Q: What does WC give for Li1 Nb1 Os1 Sn1 in F-43m?
A: The direction-averaged hole mass mh (harmonic mean) is 0.492 mₑ.

Q: What does OFR2 give for W3Ta in Pm-3n?
A: The computed bandgap is 0.0 eV.

Task: estimate the DFT (LDA) result for S1 Te3 V2 in P-3m1 (remark: doubtful: it includes the strain energy of another functional's geometry).
Answer: formation enthalpy -0.4 eV atom⁻¹

Q: What does DFT-r2SCAN give for hexagonal ZnS (under biaxial strain of -1% in the (10-10) plane)?
A: The computed bandgap is 2.8 eV.
Experiment gives unstrained ZnS (2H, P63mc) a band gap of 3.91 eV (2 K, gap at Gamma).

Task: estimate the r2SCAN+D3(BJ) result for H3 Li1 Zn1 in R-3c.
Answer: V/N 9 Å³ per atom

Q: What does DFT-PBEsol give for C3 Si2 Ti1 in I-4m2?
A: The B0 is 200 GPa.

Task: estimate the WC result for Ag5 Au1 Cu2 in I4/mmm (remark: doubtful: it includes the strain energy of another functional's geometry).
Answer: formation enthalpy 0.1 eV atom⁻¹

Q: What does DFT-r2SCAN give for Ir1 Zr2 in I4/mcm (+1.5% [100]/[001] shear strain)?
A: The lowest optical phonon frequency at Γ (imaginary shown as negative) is 83.58 1/cm.

Q: What does DFT-r2SCAN give for In2AlGaN3Sb in Pm?
A: The formation enthalpy is -0.2 eV atom⁻¹.

Q: What does LAK give for wolframite-type MgMoO4 in P2/c?
A: The computed min. direct gap is 3.042 eV.
Measurements on MgMoO4 (C2/m) find a band gap of 4.97 eV (single crystal, optical absorption edge).

Q: What does DFT-HSE06 give for Ba1 Pd2 Sn2 in C2/m (+0.8% [100] uniaxial strain)?
A: The density of states within about 0.2 eV of the Fermi energy is 0.452 states/eV per atom, the total energy per atom referenced to zero strain is 0.353 meV atom⁻¹ and the uniaxial stress (+ tensile, − compressive) is 0.428 GPa.

Task: estimate the DFT-r2SCAN result for tetragonal KNbO3 (+2% [001] uniaxial strain) (remark: without LO-TO splitting).
Answer: highest optical phonon frequency at Γ 653 1/cm
As measured, unstrained KNbO3 (orthorhombic perovskite, Amm2) has a highest zone-centre phonon of 601 cm⁻¹ (ceramic, Raman).